crystal & space group & system & theory & remark & result & measured \\
\hline
Fe$_2$ScGeC & Cmcm & - & GGA-PBEsol & doubtful: it relaxed to a cell whose proportions differ from the given one's by over 8% & enthalpy of formation -0.4 eV per atom & - \\
ZrLiCsF$_6$ (11$\bar{2}$0) & P312 & 5.5 Å thick layer & HSE & - & surface energy 0.2 J m⁻² & - \\
CuScSrSeTe$_2$ & Cmcm & - & PET-OMat-S (machine-learned potential) & - & lowest zone-center optical phonon frequency (negative if imaginary) 50.86 cm⁻¹ & - \\
Al$_2$EuGe$_2$ & P$\bar{3}$m1 & - & GGA-PBEsol & - & density of states within about 0.4 eV of the Fermi energy 1.379 states/eV per atom; spin polarization around the Fermi energy 90.07 %; largest single-site spin moment (m$_{max}$) 6.731 Bohr magnetons & - \\
CrNa$_3$H$_6$ & R$\bar{3}$ & manganese substitutional on chromium, 1 out of 7 & r²SCAN & - & cell length a 5.426 Å; unit cell dimension c 13.08 Å; average distance from the dopant site to its 6 nearest neighbors 1.651 Å; ΔV/V (per-atom volumes) -0.724 % & - \\
CuBS$_2$ & I$\bar{4}$2d & iron substitutional on copper, 1 out of 8 & GGA-PBEsol & - & theoretical widest band gap in the vicinity of the Fermi level 0.646 eV; theoretical occupied-unoccupied gap 0.646 eV & undoped CuBS2 (I-42d): band gap 3.61 eV (powder, UV-Vis diffuse reflectance) \\
Sn$_3$NbS$_8$ & - & 2D sheet & r²SCAN & - & cell length a 3.598 Å; lattice parameter b 12.87 Å; z$_{max}$ − z$_{min}$ of the atomic positions 3.024 Å & - \\
HfZrSnSe6 & R3 & sheet, 2 layers & optB88-vdW & - & theoretical energy gap 0.2 eV & - \\
Ga$_4$N$_2$PAs & Pm & - & r²SCAN & - & density of states within about 0.4 eV of the Fermi energy 0.077 states/eV per atom & - \\
Zn$_2$Rh$_3$Sb (11$\bar{2}$0) & P$\bar{3}$m1 & 8.7 Å thick layer & SCAN+rVV10 & - & density of states within about 0.2 eV of the Fermi energy 0.466 states/eV per atom & - \\
Cu$_2$TiGe & P4/mmm & - & GGA-PBEsol & - & compression modulus 148 GPa & - \\
Y$_3$MgN & Pm$\bar{3}$m & neutral magnesium antisite on the yttrium site, supercell size: 40 atoms, reference: pure elements & vdW-DF3-opt2 & doubtful: it includes the strain energy of another functional's geometry & E$_{form}$ 1.0 eV & - \\
Zn$_4$PtHf$_5$ & P4/mmm & aluminum substitutional on zinc (next to 8 Hf, 1 Pt and 5 Zn), 1 out of 16 & GGA-PBEsol & - & ΔE$_{sub}$ 0.0 eV & - \\
triclinic GaAsS3Se & No. 1 & - & r²SCAN & - & cell length a 5.677 Å; lattice parameter b 5.791 Å; unit cell dimension c 6.075 Å & - \\
α-elemental tin & - & niobium substitutional, 1 out of 32 & HSE & - & density of states within about 0.4 eV of the Fermi energy 0.209 states/eV per atom & - \\
LaPd2Sn2 & C2/m & - & rev-vdW-DF2 & doubtful: it includes the strain energy of another functional's geometry & enthalpy of formation -0.8 eV per atom & - \\
ZnMgO$_2$ & P$\bar{4}$m2 & neutral vacancy on the magnesium sublattice, periodic cell with 32 atoms & vdW-DF2 & - & M$_{tot}$ per cell 2 Bohr magnetons; largest single-site spin moment (m$_{max}$) 0.379 Bohr magnetons & - \\
c-boron monophosphide & - & - & MACE-MPA-0 (machine-learned potential) & - & cell volume per atom 12 Å³/atom & volume 11.77 Å³/atom (diffraction) \\
Hf2RuAl3 & R-3m & neutral Al-on-Ru antisite, 24-atom cell & DFT-LDA & - & density of states within about 0.4 eV of the Fermi energy 0.725 states/eV per atom & - \\
Ru$_2$B$_3$ & P6$_3$/mmc & fluorine substitutional on boron (6-fold site), 1 out of 24 & r²SCAN & - & density of states within about 0.4 eV of the Fermi energy 0.312 states/eV per atom & - \\
InZn$_2$Sc$_3$ (101) & P4/mmm & 9.5 Å thick layer & r²SCAN & - & surface energy 1.5 J m⁻² & - \\
Y3IrPd2Al3 & P-62m & - & r²SCAN & - & density of states within about 0.2 eV of the Fermi energy 0.619 states/eV per atom & - \\
Pb$_2$CaO$_2$Cl$_2$ & - & indium substitutional on lead in a sheet, 1 out of 10 & HSE & - & cell length a 3.857 Å; lattice parameter b 12.82 Å; z$_{max}$ − z$_{min}$ of the atomic positions 3.797 Å; average distance from the dopant site to its 3 nearest neighbors 2.158 Å; areal strain based on area per atom -0.133 % & - \\
Ga$_3$Zr$_2$Mg$_3$ & Pmmm & lithium substitutional on magnesium (site 1 of 3), 1 out of 12 & DFT-LDA & doubtful: it includes the strain energy of another functional's geometry & ΔE$_{sub}$ -0.1 eV & - \\
SnGa$_3$Ba$_2$ & Pmm2 & zinc substitutional on tin, 1 out of 4 & HSE & - & density of states within about 0.4 eV of the Fermi energy 0.413 states/eV per atom & - \\
Cr3Ge & Pm-3n & Al substituting for Ge, 1 in 8 & HSE & - & ΔE$_{sub}$ 0.2 eV & - \\
elpasolite Cs2NaLaCl6 & Fm-3m & K substituting for Na, 1 in 4 & r²SCAN & - & ΔE$_{sub}$ 0.2 eV & - \\
Al$_3$Ga$_5$P$_8$ & Cm & neutral vacancy on the phosphorus sublattice (site 5 of 8), supercell size: 32 atoms, reference: pure elements & GGA-PBEsol & - & E$_{form}$ 3.2 eV & - \\
Al$_2$Ga$_2$AsSb$_3$ & Pm & sulfur substitutional on arsenic (next to 1 Al and 3 Ga), 1 out of 4 & PET-OMat-S+D3(BJ) (machine-learned potential) & - & ΔE$_{sub}$ -0.3 eV & - \\
Sn$_2$Ni$_3$Zr$_2$ (11$\bar{2}$0) & R3m & 4.3 Å thick layer & HISS & - & density of states within about 0.2 eV of the Fermi energy 0.732 states/eV per atom & - \\
Mo$_3$W$_2$S$_6$Se$_4$ & Cm & - & r2SCAN+D3(BJ) & - & cell volume per atom 19 Å³/atom & - \\
CuMgSb (10$\bar{1}$0) & P6$_3$mc & 15.0 Å thick layer & MS0 & - & work function φ 4.4 eV & - \\